Simulation summary

1. Mo2SSe2Te in P3m1, at 2 GPa: PBE0 computed smallest direct gap 2.034 eV
2. In3GaS4 in I-42m: r2SCAN meta-GGA computed smallest direct gap 0.380 eV
3. trigonal PtS2 (platinum(IV) sulfide) in P-3m1: optB88-vdW (remark: doubtful: it relaxed to a cell whose proportions differ from the given one's by over 8%) computed smallest direct gap 0.797 eV
4. trigonal Hf2Pt2SSe7 in P3m1: r²SCAN+rVV10 (remark: doubtful: the gap is so narrow that the bands may be crossed or inverted) computed smallest direct gap 0.911 eV
5. tetragonal K2CaH2Br2 in P4/mmm: HSE06@PBE computed smallest direct gap 4.856 eV
6. trigonal Ca2AsF in P-3m1: GLLB-SC computed smallest direct gap 1.661 eV
7. rhombohedral Li2ZrTeO6 in R3, -0.8% biaxial strain in the (0001) plane: r²SCAN+D3(BJ)-ATM+SOC computed smallest direct gap 4.170 eV
8. trigonal In2Ag4Cl5Br in P3m1, +2% biaxial strain in the (10-10) plane: HSE06@PBE computed smallest direct gap 2.796 eV
9. monoclinic Ga3AlP4 in Cm: DFT (PBEsol) computed smallest direct gap 1.727 eV
10. orthorhombic SnSiO4 in Cmmm, +1.6% biaxial strain in the (001) plane: GW (G0W0 from PBE) computed smallest direct gap 3.888 eV
11. HfSnO4 in Cmmm: r2SCAN meta-GGA computed smallest direct gap 2.817 eV
12. trigonal MgZn4SnO6 in P3m1: HSE06@PBE computed smallest direct gap 1.222 eV
13. tetragonal BaCdPF in P4/nmm: HSE06@PBE computed smallest direct gap 1.868 eV
14. α-quartz SiO2 in P3221: HSE06 hybrid DFT computed smallest direct gap 7.812 eV [lab value: SiO2 (P42/mnm): optical gap = 8.75 eV (single crystal, 290 K, optical absorption threshold)]
15. cristobalite-type boron phosphate: GW (G0W0 from PBE) computed smallest direct gap 10.69 eV
16. monoclinic Ag2GaAlO4 in C2/m: rSCAN computed smallest direct gap 1.682 eV